CrBr2 (space group C2/m), P = 1.5 GPa by PBEsol0 (remark: not the ground state) → magnetic moment 1.33 Bohr magnetons per atom
PdNiSi (space group F-43m) by DFT-PBE → DOS within ~0.2 eV of EF 0.607 states/eV per atom, ⟨vF⟩ 6.702 10⁵ m/s
Li2TaAsO6 (space group R3), (0001) biaxial strain, ε = +2.4% by PW91 (remark: doubtful: it includes the strain energy of another functional's geometry) → strain-induced change in total energy 7.773 meV/atom
layered Li2MnO3 (space group C2/m), P = 12 GPa by MACE-MPA-0+D3(BJ) (machine-learned potential) → atomic volume 7.8 Å3/atom; vs expt.: Li2MnO3 (C2/m) at ambient pressure: volume 8.32 Å³/atom (diffraction)
ZnSnAs2 (space group R3m) by PET-OMat-S (machine-learned potential) → total-energy difference E − E_P3m1 -3.36 meV/atom
Al4NbRu5 (space group P4/m), +1.5% shear deformation between [110] and [001] by CHGNet 0.3.0 (machine-learned potential) → strain-induced change in total energy 0.439 meV/atom, shear stress 0.659 GPa
Na6Cl5I (space group Cmmm) by PET-MAD-S 1.6 (machine-learned potential) → atomic volume 24.1 Å3/atom
AgAuBr2 (space group P3m1) by DFT-PBEsol (remark: doubtful: the gap is so narrow that the bands may be crossed or inverted) → calculated band gap Eg 0.03 eV
ZrS2 (space group P-3m1) by LDA (VWN) (remark: doubtful: it includes the strain energy of another functional's geometry) → total-energy difference E − E_P21/c 9.03 meV/atom
MnFe (space group Pm-3m) by DFT-PBEsol → calculated band gap Eg 0.00 eV
PbSb2O6-type SrSb2O6, (0001) biaxial strain, ε = +1.5% by DFT-PBE → out-of-plane strain normal to (0001) -1.368 %
MoSn2S6 (space group C2/m), -3.6% biaxial strain in the (001) plane by rev-vdW-DF2 → magnetic moment 0.08 Bohr magnetons per atom
NbMo3S4Se4 (space group P3m1), (0001) biaxial strain, ε = +3% by GFN1-xTB (tight binding) (remark: doubtful: it relaxed to a cell whose proportions differ from the given one's by over 8%) → atomic volume 19.2 Å3/atom
LiMgPtSn (space group F-43m) by DFT-PBE → elastic constant C44 70.02 GPa, VRH Poisson's ratio 0.294, longitudinal sound speed in the polycrystalline material 4.187 km/s, transverse wave speed cT in a polycrystalline solid 2.260 km/s, Debye temperature derived from elastic moduli 290.3 K
LaScTa2S8 (space group Cm) by HSE06+D3(BJ) → calculated smallest direct gap 1.695 eV
LaNbO4 (space group I41/a) by DFT (r2SCAN) → atomic volume 14.2 Å3/atom; vs expt.: LaNbO4 (C2/c): volume 13.95 Å³/atom (diffraction)
MgF2 (space group P6222) by DFT-PBEsol → calculated smallest direct gap 6.575 eV; vs expt.: MgF2 (P42/mnm): band gap 12.4 eV (reflectance)
Mg3ZnO4 (space group R-3m) by MACE-MPA-0 (machine-learned potential) → total-energy difference E − E_P21/m 2.04 meV/atom
RuCu2 (space group Fm-3m) by DFT-PBE (remark: doubtful) → ⟨vF⟩ 2.630 10⁵ m/s
Ti3Zr3C4 (space group P3m1) by DFT-PBE (remark: doubtful: it includes the strain energy of another functional's geometry) → E_form -0.68 eV atom⁻¹
BaCuP (space group P63/mmc) by DFT-PBE → atomic volume 23.8 Å3/atom
CoAl2 (space group P-3m1) by revPBE → magnetic moment 0.20 Bohr magnetons per atom
FeGe2 (space group Fmmm), (110) biaxial strain, ε = -1% by RPBE (remark: doubtful: the run may have ended in a false, metastable or unconverged electronic or spin state) → DOS within ~0.4 eV of EF 0.409 states/eV per atom, largest local magnetic moment (spin contribution) 1.347 Bohr magnetons; vs expt.: unstrained FeGe2 (I4/mcm): ordered moment 1 μB (for Fe, 4.2 K, approximate)
Pb2TiZrO6 (space group Pmm2) by DFT (LDA) (remark: doubtful) → electron band mass 0.97 m₀
cubic CsPbF3 by RPBE+D3 (remark: doubtful) → directional harmonic mean hole mass ⟨1/mh*⟩⁻¹ 0.340 m₀
VN (space group P63mc), +0.5% biaxial strain in the (0001) plane by DFT-PBE → unit-cell parameter a 3.021 Å, c-axis lattice parameter 5.450 Å, D_calc 5.008 g/cm³, average nearest-neighbor distance 1.867 Å, shortest V–neighbor distance in the first coordination shell 1.867 Å, maximum distance from V to its first-shell neighbors 1.944 Å; vs expt.: unstrained VN (cubic, Fm-3m): density 6.11 g/cm³
TaTe4 (space group P4/mcc) by SCAN → E_form -0.25 eV atom⁻¹
HfSn3O8 (space group Cmmm) by PBEsol+U → atomic volume 12.3 Å3/atom
TaAs (space group I41md), (001) biaxial strain, ε = -1.5% by DFT-PBE → minimum optical phonon frequency ω_min at the Γ point (imaginary modes negative) 121.6 1/cm
TmIrNiAs2 (space group P4/nmm) by DFT-PBE → unit-cell parameter a 4.064 Å, c-axis lattice parameter 10.41 Å
Ti3Co3Ge2Si (space group P-62m) by SCAN → magnetic moment 0.16 Bohr magnetons per atom
Au3TaS2Te2 (space group Cmm2) by DFT (LDA) (remark: doubtful) → total (electronic + ionic) dielectric constant 10.1